First-principles data

formula & symmetry & system & measured & method & remark & result \\
\hline
trigonal PdAuNiSn & P3m1 & - & - & DFT (LDA) & - & volume 17.2 Å³/atom \\
Ba2MgSeO6 & Fm-3m & - & - & DFT-PBEsol & - & calculated smallest direct gap 0.846 eV \\
monoclinic ZrNb4 & C2/m & with the lattice vectors of TiNb4 & - & SG4 & - & calculated band gap 0.00 eV \\
tetragonal LiMnBr4 & I-4 & - & - & DFT-r2SCAN & doubtful & hole mass (harmonic mean over directions) 2.386 m_e \\
tetragonal AgAlSiSe4 & I-4 & [001] axis strained by +2%, remaining dimensions unchanged & - & MS-B86bl & - & energy relative to the unstrained cell 1.448 meV/atom; uniaxial stress, positive in tension 0.976 GPa \\
tetragonal NbPd2Al & P4/mmm & - & - & DFT-r2SCAN & - & density of states within about 0.2 eV of the Fermi level 0.570 states/eV per atom; mean Fermi velocity 4.896 10⁵ m/s \\
monoclinic HfTiGeSi3 & C2 & - & - & PET-OMat-S (machine-learned potential) & - & lowest optical phonon at the zone centre (negative if imaginary) 125.8 cm⁻¹ \\
V3Si2 & P4/mbm & - & - & DFT-r2SCAN & - & density of states within about 0.2 eV of the Fermi level 0.785 states/eV per atom \\
orthorhombic BaSrCa2Ge2 & Pmn2_1 & with the lattice vectors of BaSrCa2Sn2 & - & SevenNet-l3i5+D3(BJ) (machine-learned potential) & - & lowest optical phonon at the zone centre (negative if imaginary) 30.54 cm⁻¹ \\
rhombohedral GaS & R-3m & -1.5% uniaxial strain parallel to [0001] & unstrained GaS (P63/mmc): thermal conductivity 10 W/(m K) (single crystal, in the basal plane, 295 K, steady-state heat flow) & rev-vdW-DF2 & - & lowest optical phonon at the zone centre (negative if imaginary) 73.13 cm⁻¹; mean lattice thermal conductivity at 300 K 18.66 W/(m K); lattice thermal conductivity across the c axis at 300 K 26.32 W/(m K); mean lattice thermal conductivity at 300 K with a single isotope of each element 19.55 W/(m K) \\
tetragonal Hf3AgGa2 & P4/mmm & - & - & DFT-HSE06 & without LO-TO splitting & highest zone-center phonon 200 cm-1 \\
tetragonal ordered AlP0.75As0.25 & P-4m2 & (001) plane strained biaxially by +1% & - & DFT-HSE06 & - & calculated band gap 2.11 eV \\
Cs2MoOBr5 & I4mm & - & - & DFT-PBEsol & - & electron effective mass 1.32 m_e \\
VInAsF6 & P3 & on the lattice of VInSbF6 & - & DFT-r2SCAN & - & magnetic moment 0.33 μB/atom \\
monoclinic BaBiBO4 & C2/m & - & - & r2SCAN+D3(BJ)-ATM & - & static dielectric constant 16.6 \\
monoclinic Pb5SnTe6 & C2/m & - & - & SCAN & - & calculated smallest direct gap 0.627 eV \\
monoclinic Cu2ZrTe3 & C2/m & - & - & DFT-HSE06 & - & volume 25.6 Å³/atom \\
monoclinic KTl2TaO4 & Cm & - & - & DFT-PBEsol & - & calculated smallest direct gap 3.129 eV \\
orthorhombic Y2Fe2Ga & Immm & with the lattice vectors of Y2Ru2Ga & - & DFT-r2SCAN & - & magnetic moment 0.80 μB/atom \\
TaRuCo & P63/mmc & -1.5% uniaxial strain along [0001] & - & DFT-r2SCAN & - & lowest optical phonon at the zone centre (negative if imaginary) 91.68 cm⁻¹ \\
FeCd2Ag & P4/mmm & +3% biaxial strain in the (001) plane, other dimensions held & - & DFT-PBEsol & - & lowest optical phonon at the zone centre (negative if imaginary) 72.26 cm⁻¹ \\
ZnSiSb2 & I-42d & - & - & DFT-PBEsol & - & elastic Debye temperature 274.7 K \\
orthorhombic SiS2 & Ibam & -1.5% uniaxial strain along [100], other dimensions held & - & TASK & - & calculated band gap 4.19 eV \\
orthorhombic ordered Mg0.75Zn0.25O & Pmm2 & under an applied pressure of 16 GPa & - & LC-ωPBE & - & calculated band gap 9.11 eV \\